DFT results

r2SCAN gives LiBiO3 [R-3] a density of 7.050 g/cm³, a mean distance to the nearest neighbour of 2.089 Å, a lattice constant a of 5.457 Å, a lattice constant c of 14.46 Å and a mean distance from the Bi site to its 6 nearest neighbours of 2.119 Å. PBEsol gives Sn2TeO5 [C2/c] a density of 6.495 g/cm³, a mean distance to the nearest neighbour of 2.014 Å, a lattice constant a of 13.21 Å, a lattice constant b of 5.533 Å, a lattice constant c of 7.570 Å and a β of the conventional cell of 124.6 °. r2SCAN gives W2MoPd3Si3 [I4mm] a density of 11.07 g/cm³, a mean distance to the nearest neighbour of 2.629 Å, a lattice constant a of 3.221 Å, a lattice constant c of 25.07 Å and a mean distance from the Pd site to its 10 nearest neighbours of 2.739 Å. PBE predicts that Cd4Pb2S5Te [P3m1] has a density of 5.250 g/cm³, a mean distance to the nearest neighbour of 2.665 Å, a lattice constant a of 4.265 Å, a lattice constant c of 23.13 Å and a mean distance from the Pb site to its 4 nearest neighbours of 2.965 Å. PBEsol gives LiNbO3-type ZnSnO3 [R3c] a density of 6.828 g/cm³, a mean distance to the nearest neighbour of 2.006 Å, a lattice constant a of 5.283 Å, a lattice constant c of 14.01 Å and a shortest distance from Sn to another atom of 2.050 Å. Experiment gives ZnSnO3 (R3c) a = 5.262, c = 14.003 Å (powder). r2SCAN predicts that Ag2HgSiTe4 [I-42m] has a density of 6.278 g/cm³, a mean distance to the nearest neighbour of 2.643 Å, a lattice constant a of 6.324 Å, a lattice constant c of 12.63 Å and a mean distance from the Ag site to its 4 nearest neighbours of 2.767 Å. PBEsol predicts that ScAlN2 [Fd-3m] has a density of 4.261 g/cm³, a mean distance to the nearest neighbour of 2.110 Å and a lattice constant a of 8.542 Å. PBEsol predicts that In3Ga3N4Sb2 [Cm] has a density of 6.662 g/cm³, a mean distance to the nearest neighbour of 2.136 Å, a lattice constant a of 12.78 Å, a lattice constant b of 3.443 Å, a lattice constant c of 10.31 Å and a β of the conventional cell of 110.2 °. PBE predicts that Pb2Zn2TeSe3 [Fmm2] has a density of 5.795 g/cm³, a mean distance to the nearest neighbour of 2.648 Å, a lattice constant a of 8.558 Å, a lattice constant b of 8.927 Å, a lattice constant c of 13.65 Å and a mean distance from the Pb site to its 4 nearest neighbours of 3.011 Å. PBEsol predicts that CrMn2S3 [C2/m] has a density of 5.322 g/cm³, a mean distance to the nearest neighbour of 2.361 Å, a lattice constant a of 17.17 Å, a lattice constant b of 3.308 Å, a lattice constant c of 5.670 Å and a β of the conventional cell of 90.04 °. PBEsol gives Hf3ZrC4 [Pm-3m] a density of 11.35 g/cm³, a mean distance to the nearest neighbour of 2.311 Å, a lattice constant a of 4.621 Å and a mean distance from the Zr site to its 6 nearest neighbours of 2.311 Å. PBE gives CdZnSe2 [Pmc21] a density of 5.245 g/cm³, a mean distance to the nearest neighbour of 2.534 Å, a lattice constant a of 4.195 Å, a lattice constant b of 7.332 Å, a lattice constant c of 6.910 Å and a mean distance from the Se site to its 4 nearest neighbours of 2.587 Å. PBEsol predicts that CsCl-type RuAl (+1.2% biaxial strain in the (001) plane) has a density of 7.962 g/cm³, a mean distance to the nearest neighbour of 2.589 Å, a shortest distance from Al to its first shell of neighbours of 2.589 Å, a longest distance from Al to its first shell of neighbours of 2.589 Å and a strain normal to the (001) plane of -1.083 %. In experiments on unstrained RuAl (CsCl type (B2), Pm-3m), the density is 7.87 g/cm³ (theoretical density). PBEsol predicts that AgZn3SbO6 [R-3c] has a density of 6.393 g/cm³, a mean distance to the nearest neighbour of 1.963 Å, a lattice constant a of 8.886 Å, a lattice constant c of 11.89 Å and a mean distance from the Ag site to its 6 nearest neighbours of 2.463 Å. PBE predicts that GaSb (+2% uniaxial strain along [110]) has a density of 5.243 g/cm³, a mean distance to the nearest neighbour of 2.692 Å, a shortest distance from Ga to its first shell of neighbours of 2.692 Å, a longest distance from Ga to its first shell of neighbours of 2.710 Å and a mean transverse strain of -0.462 %. In the lab, unstrained GaSb (F-43m) shows a density of 5.6137 g/cm³ (single crystal, 298 K). PBE gives Zn3SSe2 [Cmcm] a density of 3.852 g/cm³, a mean distance to the nearest neighbour of 2.359 Å, a lattice constant a of 4.012 Å, a lattice constant b of 6.949 Å, a lattice constant c of 23.88 Å and a mean distance from the Zn site to its first shell of neighbours of 2.465 Å. PBE gives W3SO12 [Pmmm] a density of 6.338 g/cm³, a mean distance to the nearest neighbour of 1.800 Å, a lattice constant a of 3.777 Å, a lattice constant b of 5.179 Å, a lattice constant c of 10.39 Å and a mean distance from the S site to its 6 nearest neighbours of 1.705 Å. PBE+D3(BJ) predicts that HfGeSn3S5Se5 [P3m1] has a density of 5.589 g/cm³, a mean distance to the nearest neighbour of 2.605 Å, a lattice constant a of 3.687 Å, a lattice constant c of 29.33 Å and a mean distance from the Ge site to its 6 nearest neighbours of 2.505 Å. PBE gives Cr3Si-type Nb3Sb (-0.8% uniaxial strain along [001]) a density of 9.049 g/cm³, a mean distance to the nearest neighbour of 2.711 Å, a shortest distance from Nb to its first shell of neighbours of 2.621 Å, a longest distance from Nb to its first shell of neighbours of 3.238 Å and a mean transverse strain of 0.194 %. When unstrained Nb3Sb (β-W, Pm-3n) is measured, the density is 9.126 g/cm³. r2SCAN predicts that ThIrCd [P-62m] has a density of 13.28 g/cm³, a mean distance to the nearest neighbour of 2.891 Å, a lattice constant a of 7.572 Å, a lattice constant c of 4.054 Å and a mean distance from the Cd site to its 12 nearest neighbours of 3.158 Å. PBE gives CaY2SnS6 [P-6m2] a density of 3.367 g/cm³, a mean distance to the nearest neighbour of 2.603 Å, a lattice constant a of 4.518 Å, a lattice constant c of 14.75 Å and a mean distance from the Ca site to its 5 nearest neighbours of 2.662 Å. PBEsol predicts that Ba3ZrPb2O9 [P4/mmm] has a density of 7.681 g/cm³, a mean distance to the nearest neighbour of 2.285 Å, a lattice constant a of 4.249 Å, a lattice constant c of 12.71 Å and a mean distance from the Pb site to its 6 nearest neighbours of 2.134 Å. PBE predicts that CsV2P2 [I4/mmm] has a density of 4.211 g/cm³, a mean distance to the nearest neighbour of 2.638 Å, a lattice constant a of 3.939 Å, a lattice constant c of 15.08 Å and a mean distance from the V site to its 4 nearest neighbours of 2.370 Å. PBEsol gives Cr2NF2Cl [Pmmm] a density of 4.371 g/cm³, a mean distance to the nearest neighbour of 2.012 Å, a lattice constant a of 2.934 Å, a lattice constant b of 3.808 Å, a lattice constant c of 6.509 Å and a mean distance from the Cr site to its 4 nearest neighbours of 1.913 Å. PBE predicts that cubic Laves phase NbCo2 has a density of 9.234 g/cm³, a mean distance to the nearest neighbour of 2.512 Å, a lattice constant a of 6.718 Å and a mean distance from the Nb site to its 16 nearest neighbours of 2.816 Å. Measurements on it find a = 6.76 Å (C15). PBE gives ZnS [P63/mmc] a density of 4.809 g/cm³, a mean distance to the nearest neighbour of 2.562 Å, a lattice constant a of 3.625 Å, a lattice constant c of 5.914 Å and a mean distance from the Zn site to its 8 nearest neighbours of 2.661 Å. As measured, ZnS (phase not stated) has a density of 4100 kg/m³ (Ag-activated scintillator). PBEsol predicts that Fe3Co2 [I4/mmm] has a density of 8.626 g/cm³, a mean distance to the nearest neighbour of 2.423 Å, a lattice constant a of 2.795 Å, a lattice constant c of 14.06 Å and a mean distance from the Co site to its 14 nearest neighbours of 2.585 Å. PBE gives InP (-2% biaxial strain in the (001) plane) a density of 4.669 g/cm³, a mean distance to the nearest neighbour of 2.564 Å, a shortest distance from P to its first shell of neighbours of 2.564 Å, a longest distance from P to its first shell of neighbours of 2.564 Å and a strain normal to the (001) plane of 2.070 %. Measurements on unstrained InP (zincblende, F-43m) find a density of 4.78 g/cm³. PBEsol gives Cd3HgS4 [Cmmm] a density of 6.837 g/cm³, a mean distance to the nearest neighbour of 2.585 Å, a lattice constant a of 7.860 Å, a lattice constant b of 10.67 Å, a lattice constant c of 3.857 Å and a mean distance from the Hg site to its 2 nearest neighbours of 2.488 Å. PBE+D3(BJ) gives CdI2-type HfS2 a density of 6.204 g/cm³, a mean distance to the nearest neighbour of 2.541 Å, a lattice constant a of 3.606 Å, a lattice constant c of 5.768 Å and a mean distance from the Hf site to its 6 nearest neighbours of 2.541 Å. In experiments on it, the density is 6.03 g/cm³ (hexagonal, theoretical density) and a = 3.635, c = 5.856 Å. PBEsol gives GaAlSb2 [P2/m] a density of 4.803 g/cm³, a mean distance to the nearest neighbour of 2.594 Å, a lattice constant a of 7.535 Å, a lattice constant b of 4.359 Å, a lattice constant c of 7.593 Å and a β of the conventional cell of 109.4 °. PBEsol predicts that InAlB2N4 [R3m] has a density of 4.931 g/cm³, a mean distance to the nearest neighbour of 1.682 Å, a lattice constant a of 2.946 Å, a lattice constant c of 29.49 Å and a mean distance from the In site to its 4 nearest neighbours of 2.050 Å.